DFT results

revPBE+D3(BJ) run on In6S7 (P21/m), at 6 GPa finished: volume = 20 Å³/atom; vs experiment: In6S7 (P21/m) at ambient pressure: volume = 22.86 Å³/atom (diffraction)
r2SCAN meta-GGA run on Ge₂Si₄W₃ (Cm) finished: volume = 14 Å³/atom
PET-OMat-S (machine-learned potential) run on KMnP (P4/nmm), under an applied pressure of 2 GPa (remark: not the ground state) finished: volume = 23 Å³/atom; vs experiment: KMnP (P4/nmm) at ambient pressure: volume = 23.36 Å³/atom (diffraction)
DFT (PBEsol) run on nickel monosilicide (NiSi) (F4̄3m), under an applied pressure of 12 GPa finished: volume = 15 Å³/atom; vs experiment: NiSi (Pnma) at ambient pressure: volume = 12.15 Å³/atom (diffraction)
GFN1-xTB (tight binding) run on Si5GeN8 (Cc), -1% biaxial strain in the (001) plane finished: volume = 11 Å³/atom
DFT (PBE) run on C₂SiTi (R3m) finished: volume = 12 Å³/atom
PET-MAD-S 1.6 (machine-learned potential) run on Au₂CuSn₃ (C2/m) finished: volume = 22 Å³/atom
DFT (PBE) run on GaAl2P2As (Imm2) finished: volume = 22 Å³/atom
DFT (PBE) run on α-lithium nitride finished: volume = 11 Å³/atom; vs experiment: volume = 11.36 Å³/atom (diffraction)
r2SCAN meta-GGA run on O₄SiSn (P2₁), +2.4% [100] uniaxial strain finished: volume = 15 Å³/atom
DFT (PBEsol) run on SeTe₂Zn₃ (Immm) finished: volume = 21 Å³/atom
DFT (PBEsol) run on rock salt lead selenide (Fm3̄m) finished: volume = 29 Å³/atom; vs experiment: volume = 28.45 Å³/atom (120 K, diffraction)
PET-MAD-S 1.6 (machine-learned potential) run on BiKNb₂O₆ (P4/mmm), under an applied pressure of 2.5 GPa finished: volume = 13 Å³/atom
DFT (PBE) run on BrCl₂K₃ (P6̄m2), P6̄m2 configuration, 19% heteroatomic pairs finished: volume = 34 Å³/atom
PBE+D3(BJ) run on black arsenic finished: volume = 22 Å³/atom; vs experiment: volume = 22.43 Å³/atom (diffraction)
r2SCAN meta-GGA run on germanium-I finished: volume = 23 Å³/atom; vs experiment: volume = 22.64 Å³/atom (298 K, diffraction)
DFT (PBE) run on GeSi₃ (P2₁/m) finished: volume = 21 Å³/atom
rVV10 run on OsIrSe4 (P2/m), at 3 GPa finished: volume = 20 Å³/atom
DFT (PBE) run on CoGe₃Pd₂Ti₃ (Amm2), +1% [001] uniaxial strain finished: volume = 15 Å³/atom
r2SCAN meta-GGA run on Pb₅S₄Se (C2/m), (001) biaxial strain, ε = +1.5% finished: volume = 28 Å³/atom
DFT (PBEsol) run on rhombohedral praseodymium aluminate finished: volume = 10 Å³/atom; vs experiment: volume = 10.78 Å³/atom (diffraction)
DFT (PBE) run on Al₄MgO₈Zn (F4̄3m), (111) biaxial strain, ε = -1% finished: volume = 10 Å³/atom
MACE-MPA-0 (machine-learned potential) run on AgCoO2 (P63mc) finished: volume = 11 Å³/atom
PET-OMat-S (machine-learned potential) run on TaW3 (Ama2), +1.5% uniaxial strain along [001] finished: volume = 17 Å³/atom
PET-OMat-S (machine-learned potential) run on B₂CoFe (P2₁/m) finished: volume = 8 Å³/atom
DFT (PBE) run on GeSiO4 (I-4), -1.5% biaxial strain in the (110) plane finished: volume = 16 Å³/atom
DFT (PBE) run on HgSc2S4 (P-42m) finished: volume = 27 Å³/atom
r2SCAN meta-GGA run on TaNb3Co12 (Pmm2), -3.6% uniaxial strain along [010] finished: volume = 12 Å³/atom
DFT (PBEsol) run on cubic perovskite HfO₃Sn finished: volume = 14 Å³/atom
DFT (PBEsol) run on lanthanum oxyselenide (La₂O₂Se) (P3̄m1), (101̄0) biaxial strain, ε = -0.5% finished: volume = 20 Å³/atom; vs experiment: unstrained La2O2Se (P-3m1): volume = 20.44 Å³/atom (diffraction)
PET-OMAD-S (machine-learned potential) run on GeSe₃Sn₂ (P3̄m1), (101̄0) biaxial strain, ε = +3% finished: volume = 25 Å³/atom
PET-OMat-S (machine-learned potential) run on Al₂GaInN₄ (P1) finished: volume = 12 Å³/atom